Calculated properties

Q: What does r²SCAN give for MgSe3Zn2 (#9)?
A: The κL along a at room temperature (BTE, r2SCAN) is 11.99 W/mK, the b-axis lattice thermal conductivity at room temperature from the Boltzmann transport equation with r2SCAN is 10.69 W/mK, the lattice thermal conductivity along [001] at room temperature obtained by solving the BTE with r2SCAN force constants is 11.95 W/mK, the cutoff MFP giving half of the total lattice thermal conductivity at room temperature by the BTE with the r2SCAN meta-GGA is 156.5 nm, the directionally averaged lattice thermal conductivity κl at room temperature for a monoisotopic composition (Peierls–Boltzmann equation, r2SCAN) is 11.89 W/mK and the four-phonon contribution to the total scattering rate of heat-carrying phonons at room temperature (BTE, r2SCAN) is 13.9 %.
Experimentally, MgSe3Zn2 (alloy, P63mc) has a thermal conductivity of 2.287 W/(m K) (295 K, photopyroelectric calorimetry).

Task: estimate the Boltzmann equation in r2SCAN, with Ag's mass set to 63.5 result for Ag2ZnSnS4 (I-4) (temperature: 300, grain: 20, mass of: Ag, mass: 63.5).
Answer: mean phonon thermal conductivity κph for 20 nm grains at room temperature from the Boltzmann transport equation with r2SCAN force constants and an altered mass for one atomic species 0.68 W/mK

Q: What does r2SCAN+rVV10 give for Bi3O7Ta (#2)?
A: The magnetic moment per atom is 0.00 μB/atom.

Task: estimate the Boltzmann equation in r2SCAN result for CaZr(BO3)2 (R-3).
Answer: coherence fraction κC/(κP + κC) at room temperature from r2SCAN BTE calculations 4.29 %, r2SCAN Boltzmann-transport lattice thermal conductivity anisotropy (highest/lowest direction) at room temperature 1.56, lattice thermal conductivity along the least conductive direction at room temperature (r2SCAN) 5.11 W/mK, mean relative spectral width of the phonon modes at room temperature from Boltzmann transport theory at the r²SCAN level 1.67 % and mean κ_lat at room temperature obtained by solving the phonon Boltzmann equation with r2SCAN force constants 7.00 W/mK

Task: estimate the Meep, on r2SCAN result for AuHf2Pd2 (#63).
Answer: WGP ER (λ = 365 nm) 29.8 dB and TM transmittance of the wire-grid polarizer at 365 nm 65 %

Task: estimate the r²SCAN result for F4La2Se (#166).
Answer: volume per atom 16.8 Å^3/atom

Q: What does Meep, on r2SCAN give for Cr3Cs2Te6 (#12)?
A: The WGP ER (λ = 365 nm) is 16.8 dB and the TM transmittance of the wire-grid polarizer at 365 nm is 70 %.

Q: What does AMSET (r2SCAN's bands fitted to HSE06's, with spin-orbit coupling) give for MgCdZn2Te4 (I-4) (temperature: 300, bands: hse06, carriers: electrons, doping: 19)?
A: The AMSET thermopower at n = 10¹⁹ cm⁻³ and T = 300 K is -98 μV/K, the (S²σ)_max (n-type, T = 300 K, AMSET) is 6.5 μW/(cm K²), the maximum n-type power factor along the best axis at room temperature (AMSET) is 6.7 μW/(cm K²), the best-to-worst-axis S²σ ratio at room temperature from AMSET, at the electron concentration that maximizes the best-axis S²σ is 1.1 and the peak dimensionless figure of merit for electron carriers at room temperature with an assumed phonon thermal conductivity κph is 0.17.

Task: estimate the r²SCAN result for the (40-1) surface of La3HgO2 (C2/m).
Answer: E_surf 0.74 J/m²

Q: What does r²SCAN give for double perovskite Ca2MnReO6 (P21/c)?
A: The calculated band gap is 0.28 eV.

Task: estimate the r²SCAN result for PSbTi2 (#194).
Answer: second-highest principal plasma energy divided by the highest 1, total solar absorptance of a smooth, flat surface 48 %, luminous transmittance in daylight (10 nm film) 31 %, Q_LSP (−ε′/ε″) at 633 nm 0.00, R at 633 nm 46 % and reflectance difference between polarizations at 633 nm 10 points

Task: estimate the r²SCAN result for Ti2NbPd (P4/mmm).
Answer: heat of formation -0.32 eV atom⁻¹

Q: What does r2SCAN, harmonic give for Ba4InTaO8 (Cmmm)?
A: The minimum optical phonon frequency at q = 0 (r2SCAN, imaginary given as negative) is 63 cm-1, the max. phonon frequency at q = 0 (r2SCAN, without NAC) is 790 cm-1, the lowest cell-doubling phonon frequency (r2SCAN, negative if imaginary) is 48 cm-1, the r2SCAN imaginary soft-mode frequency (most negative value, 0 if none) is 0 cm-1, the highest r2SCAN phonon frequency is 790 cm-1 and the centre of gravity of the r²SCAN vibrational density of states is 258 cm-1.

Q: What does LDA give for Nb3Se4 (#176)?
A: The volume per atom is 20.7 Å^3/atom.
Experimentally, Nb3Se4 (P63/m) has a volume of 21.48 Å³/atom (diffraction).

Q: What does r2SCAN+rVV10 give for the (100) surface of TmRhO3 (Pnma)?
A: The E_surf is 2.22 J/m².

Task: estimate the r2SCAN+U result for Ni7O21Sr9 (#167).
Answer: modulus of elasticity in shear 61 GPa and Young's modulus E 157 GPa

Task: estimate the r2SCAN, harmonic result for NY3Zn (#221).
Answer: minimum optical phonon frequency at q = 0 (r2SCAN, imaginary given as negative) 97 cm-1, max. phonon frequency at q = 0 (r2SCAN, without NAC) 382 cm-1, lowest cell-doubling phonon frequency (r2SCAN, negative if imaginary) -76 cm-1, r2SCAN imaginary soft-mode frequency (most negative value, 0 if none) -76 cm-1 and highest r2SCAN phonon frequency 468 cm-1

Q: What does r2SCAN+U give for NaCu4O(PO4)2Cl (P21/c)?
A: The magnetic moment per atom is 0.00 μB/atom.

Q: What does AMSET (on r2SCAN's bands) give for MgO5Zn4 (#156) (wavelength: 355, thickness: 2000, diameter: 50, bias: 3, gap: G0W0, bands: semilocal)?
A: The photodiode electron mobility μn is 181.3 cm2/V·s and the mobility μp of holes in the photodiode material is 12.4 cm2/V·s.

Q: What does vdW-DF-cx give for S2SeY2 (#71)?
A: The volume per atom is 26.8 Å^3/atom.

Q: What does r2SCAN+U+rVV10 give for FeHfCl6 (P-31c) (remark: the magnetic order is undecided)?
A: The maximum local magnetic moment is 3.61 Bohr magnetons, the volume magnetization μ0M is 0.00 T and the energy by which FM order is favored over the best competing order is 0.0 meV per magnetic atom.

Q: What does Boltzmann equation in r2SCAN, with As's mass set to 209 give for W2SbAs3O12 (Pm) (temperature: 300, mass of: As, mass: 209.0)?
A: The wave-like tunneling fraction of the lattice thermal conductivity at room temperature from the Boltzmann transport equation in r2SCAN with the mass of one element altered is 6.52 %, the four-phonon contribution to the total scattering rate of heat-carrying phonons at room temperature with one element's mass modified (BTE, r2SCAN) is 5.3 %, the phonon MFP at 50% κL accumulation at room temperature from the r2SCAN BTE with the atomic mass of one element modified is 26.2 nm, the a-axis lattice thermal conductivity κ_lat at room temperature with mass substitution on one element (r2SCAN, phonon BTE) is 4.05 W/mK, the κl,b (300 K, BTE, r2SCAN, mass substitution on one element) is 6.94 W/mK and the c-axis lattice thermal conductivity at room temperature from the Boltzmann transport equation in r2SCAN with the atomic mass of one element altered is 4.11 W/mK.

Q: What does HSE give for orthorhombic BaSi2 (#62)?
A: The calculated smallest valence-to-conduction band separation at the same k-point is 1.41 eV and the calculated Eg (with SOC) is 1.28 eV.
Experiment gives it a band gap of 1.3 eV (orthorhombic, BaSi2 type, 300 K, indirect; one of two listed values). Experiment gives BaSi2 (Pnma) a smallest direct gap of 1.39 eV (film, 500 nm, 295 K, direct absorption edge from photocurrent spectrum).

Task: estimate the r2SCAN+rVV10 result for InTe4Y5 (#87).
Answer: spectral width of the hyperbolic region 0.00 eV, chroma C* 9, CIELAB lightness 66.4, CIE a* 0.00, CIELAB b* 9 and lowest plasma energy Ep over electric-field directions 3.33 eV